According to r2SCAN, Ce₂Fe₄SiP₃ (P4mm, #99) has a formation energy of -0.8 eV per atom.
At the r2SCAN+rVV10 level, CaSnSe₂ (P4/mmm, #123) shows a magnetic moment of 0.0 μB per atom.
At the r2SCAN+U+rVV10 level, Ca₂MnO₂(OH)₃ (P1̄, #2) shows a formation energy of -2.1 eV per atom.
At the r2SCAN+rVV10 level, Pb₃HgBr₆ (C2/m, #12) shows a crystal density of 6.90 g cm⁻³, an energy relative to competing phases of 41 meV atom⁻¹ and a cohesive energy per atom of 2.80 eV per atom.
According to r2SCAN, dicesium selenide (Cs₂Se) (Pbca, #61) has a mean atomic volume of 46 Å³ per atom.
According to r2SCAN, Gd₂Hf₄O₁₁ (C222, #21) has a mean atomic volume of 12 Å³ per atom.
At the r2SCAN level, Lu₃NiPd₂In₃ (P6̄2m, #189) shows a modulus of rigidity (G) of 30 GPa and an elastic modulus of 81 GPa.
In the lab, Be2SiO4 (R-3) shows a shear modulus of 98.9 GPa (isotropic average of measured elastic constants). According to r2SCAN, beryllium orthosilicate (Be₂SiO₄) (I4̄2d, #122) has a modulus of rigidity (G) of 127.8 GPa and an elastic modulus of 317 GPa.
According to r2SCAN+rVV10, Tl2SiCl6 (P63mc) has a mean atomic volume of 24 Å³ per atom.
At the r2SCAN level, Li3TlF6 (R3) shows a crystal density of 5.21 g cm⁻³, an energy relative to competing phases of 39 meV atom⁻¹ and a cohesive energy per atom of 3.90 eV per atom.
At the r2SCAN+rVV10 level, Sn₂TaO₂F₅ (P1̄, #2) (spin-paired calculation) shows a mean atomic volume of 17 Å³ per atom.
According to r2SCAN linear response, mean field, BaCrO₃ (I4/mcm, #140) has a Néel temperature in the mean-field approximation (linear response) of 265 K.